{"compound": "Li₃Sr₂USe₆", "space_group": "C2/m, No. 12", "method": "hybrid DFT (HSE06)", "calculated minimum direct band gap [eV]": 2.23}
{"compound": "K3In2As3", "space_group": "Cmce", "method": "hybrid DFT (HSE06)", "calculated minimum direct band gap [eV]": 1.44, "calculated E_gap with SO coupling [eV]": 1.43}
{"compound": "Ag₂NiCl₆", "space_group": "Pnnm, No. 58", "method": "hybrid DFT (HSE06)", "calculated minimum direct band gap [eV]": 0.73}
{"compound": "CuHg2InSe4", "space_group": "Cm", "method": "hybrid DFT (HSE06)", "calculated minimum direct band gap [eV]": 0.24, "calculated E_gap with SO coupling [eV]": 0.19, "calculated E_g^dir (with SOC) [eV]": 0.19}
{"compound": "Ca3InAs2N", "space_group": "Immm", "method": "hybrid DFT (HSE06)", "calculated minimum direct band gap [eV]": 0.08, "calculated E_gap with SO coupling [eV]": 0.00}
{"compound": "RaPb(SO₄)₂", "space_group": "Pmc2₁, No. 26", "method": "hybrid DFT (HSE06)", "calculated minimum direct band gap [eV]": 6.17, "calculated E_gap with SO coupling [eV]": 5.40, "calculated E_g^dir (with SOC) [eV]": 5.40}
{"compound": "SrBi₂HfO₆", "space_group": "R3, No. 146", "method": "hybrid DFT (HSE06)", "calculated minimum direct band gap [eV]": 4.25, "calculated E_gap with SO coupling [eV]": 3.48, "calculated E_g^dir (with SOC) [eV]": 3.52}
{"compound": "BaEu₂I₆", "space_group": "P3̄1m, No. 162", "method": "r²SCAN+rVV10", "calculated minimum direct band gap [eV]": 1.38, "calculated E_gap with SO coupling [eV]": 1.09}
{"compound": "silver selenite (Ag₂SeO₃)", "space_group": "P2₁/c, No. 14", "expt.": "band gap = 3.72 eV (powder, diffuse reflectance)", "method": "hybrid DFT (HSE06)", "calculated minimum direct band gap [eV]": 3.43, "calculated E_gap with SO coupling [eV]": 3.33}
{"compound": "PbZnNiO₄", "space_group": "Imma, No. 74", "method": "hybrid DFT (HSE06)", "calculated minimum direct band gap [eV]": 1.51, "calculated E_gap with SO coupling [eV]": 1.53}
{"compound": "RbNa₂Ag₃As₂", "space_group": "R3̄m, No. 166", "method": "hybrid DFT (HSE06)", "calculated minimum direct band gap [eV]": 1.03, "calculated E_gap with SO coupling [eV]": 0.95}
{"compound": "CaCu₄S₃", "space_group": "Cmcm, No. 63", "method": "hybrid DFT (HSE06)", "calculated minimum direct band gap [eV]": 1.32, "calculated E_gap with SO coupling [eV]": 1.04}